We ran rMS-RPBEl on PtPdGe (space group I4̄m2) (remark: doubtful: it includes the strain energy of another functional's geometry) and found that its energy of formation is -0.49 eV per atom.

When Ga2AlN2P (space group P63mc) is calculated with WC (remark: doubtful: it includes the strain energy of another functional's geometry), the energy of formation is -0.58 eV per atom.

When Sc₄SbTe₄ (space group C2/m) is calculated with SG4 (remark: doubtful: it includes the strain energy of another functional's geometry), the energy of formation is -1.17 eV per atom.

When Ga₈Co₂Mn (space group Cmmm) is calculated with GGA-PBEsol, the energy of formation is -0.21 eV per atom.

We ran DFT-LDA on Co₅IrRu₄ (space group P3m1) (remark: doubtful: it includes the strain energy of another functional's geometry) and found that its energy of formation is 0.11 eV per atom.

When Sn₂Pb₃S₂Se₃ (space group R3m) is calculated with r²SCAN, the energy of formation is -0.57 eV per atom.

We ran GGA-PBEsol on AlTi₄SiC₂ (space group P6̄m2) and found that its energy of formation is -0.83 eV per atom.

When ZnIr₄Nb₃ (space group P4/mmm) is calculated with SOGGA (remark: doubtful: it includes the strain energy of another functional's geometry), the energy of formation is -0.45 eV per atom.

We ran HSE on ZnMg₂Cd₃Se₅Te (space group Cm) and found that its energy of formation is -0.93 eV per atom.

We ran r²SCAN on Ba2RhNi2 (space group R-3m) and found that its energy of formation is -0.12 eV per atom.

We ran TM on a 2D sheet of Sn₃Zr₂S₇Se₃ (space group Cm) (1 layer) (remark: doubtful: it includes the strain energy of another functional's geometry) and found that its energy of formation is -0.90 eV per atom.

We ran HSE on CsIF₆ (space group R3̄) and found that its energy of formation is -1.93 eV per atom.

We ran GGA-PBEsol on Pb4HgSe5 (space group C2/m) and found that its energy of formation is -0.44 eV per atom.

When PdLi₂Au₄ (space group Immm) is calculated with r2SCAN+SOC (remark: doubtful: it includes the strain energy of another functional's geometry), the energy of formation is -0.38 eV per atom.

In experiments on InPd2 (Pnma), the formation enthalpy is -181.2 kJ/mol (powder, 320 K, liquid-tin solution calorimetry). We ran PET-OMAD-S (machine-learned potential) on InPd₂ (space group C2/m) and found that its energy of formation is -0.53 eV per atom.

We ran optPBE-vdW on Ta₄ZrC₅ (space group I4/mmm) (remark: doubtful: it includes the strain energy of another functional's geometry) and found that its energy of formation is -0.74 eV per atom.

We ran r2SCAN+SOC on Pd₂B (space group Pnnm) (remark: doubtful: it includes the strain energy of another functional's geometry) and found that its energy of formation is -0.28 eV per atom.

We ran GGA-PBEsol on Rh₂CaB₂ (space group Fddd) and found that its energy of formation is -0.61 eV per atom.

We ran SevenNet-l3i5 (machine-learned potential) on RuKO₃ (space group R3̄m) and found that its energy of formation is -1.15 eV per atom.

We ran r2SCAN+D3(BJ)-ATM on K₆O₂Se (space group P3̄1m) and found that its energy of formation is -1.19 eV per atom.

We ran MACE-MPA-0 (machine-learned potential) on Rh₄YMgSb₂ (space group R3̄m) and found that its energy of formation is -0.66 eV per atom.

When AuV₅ (space group Cmmm) is calculated with HSE (remark: doubtful: it includes the strain energy of another functional's geometry), the energy of formation is -0.05 eV per atom.

When Al₂Ru₈TaZr₅ (space group P2/m) is calculated with PET-OMat-S (machine-learned potential), the energy of formation is -0.67 eV per atom.

We ran r2SCAN+rVV10 on Ga₇InP₆As₂ (space group Cm) and found that its energy of formation is -0.46 eV per atom.

When In5As2Sb3 (space group Imm2) is calculated with GGA-PBEsol, the energy of formation is -0.11 eV per atom.

When Sn₃RuY (space group I4mm) is calculated with GGA-PBEsol, the energy of formation is -0.34 eV per atom.

We ran r2SCAN+rVV10 on a 2D sheet of ordered Sn₀.₅Ge₀.₅Te (space group Pmc2₁) (1 layer) and found that its energy of formation is 0.01 eV per atom.

When Ni₂VNb₅ (space group P4̄m2) is calculated with HSE, the energy of formation is -0.02 eV per atom.

We ran r2SCAN+D3(BJ) on a 2D sheet of ZrTeS₄ (space group P2/m) (1 layer) and found that its energy of formation is -0.86 eV per atom.

When MgBeGe₂N₄ (space group Ama2) is calculated with SevenNet-0 (machine-learned potential), the energy of formation is -0.54 eV per atom.

When Fe₈Mn₃Si₅ (space group Pm3̄m) is calculated with MACE-MPA-0 (machine-learned potential), the energy of formation is -0.37 eV per atom.

We ran PET-OMat-S (machine-learned potential) on MgSc2Hf (space group R-3m) and found that its energy of formation is 0.01 eV per atom.